Simulation summary

Calculations on HfN in Fm-3m (on the lattice of TiN) with DFT-PBEsol yield a bulk modulus B0 of 653 GPa. In experiments on unstrained HfN (rock salt, Fm-3m), the bulk modulus is 306 GPa.
With SevenNet-l3i5 (machine-learned potential), we obtain for CsKHCl in P4mm a bulk modulus B0 of 16 GPa.
With PBE+D3(BJ), we obtain for InS in P-6m2 a bulk modulus B0 of 29 GPa.
Calculations on ordered AlP0.125As0.875 in Pm with GFN1-xTB (tight binding) yield a bulk modulus B0 of 68 GPa.
With DFT-r2SCAN, we obtain for ordered Ba0.25Sr0.75 in Fm-3m a bulk modulus B0 of 11 GPa.
With PET-MAD-S 1.6 (machine-learned potential), we obtain for Sc2AgGeN4 in P-6m2 a bulk modulus B0 of 151 GPa.
With SevenNet-l3i5 (machine-learned potential), we obtain for YHF2 in P4/mmm a bulk modulus B0 of 74 GPa.
With DFT-r2SCAN, we obtain for Sc3AlSi in Pm-3m a bulk modulus B0 of 64 GPa.
Calculations on zinc-blende GeC in F-43m with PET-MAD-S 1.6+D3(BJ) (machine-learned potential) yield a bulk modulus B0 of 184 GPa.
With PET-MAD-S 1.6 (machine-learned potential), we obtain for Li2VNbO6 in R3 a bulk modulus B0 of 103 GPa.
Calculations on In2Al3PAs4 in Cm with MACE-MPA-0 (machine-learned potential) yield a bulk modulus B0 of 70 GPa.
With DFT (LDA), we obtain for rock-salt InN a bulk modulus B0 of 180 GPa. In experiments on it, the bulk modulus is 170 GPa.
Calculations on TaHfC2 in P-6m2 with PET-OMat-S (machine-learned potential) yield a bulk modulus B0 of 218 GPa.
With MACE-MPA-0 (machine-learned potential), we obtain for Fe2CoNi in P2/m a bulk modulus B0 of 158 GPa.
With DFT (LDA), we obtain for ScInO3 in R-3 a bulk modulus B0 of 191 GPa.
Calculations on ordered Hf0.5Ti0.5B in Pmc21 with PET-OMat-S (machine-learned potential) yield a bulk modulus B0 of 192 GPa.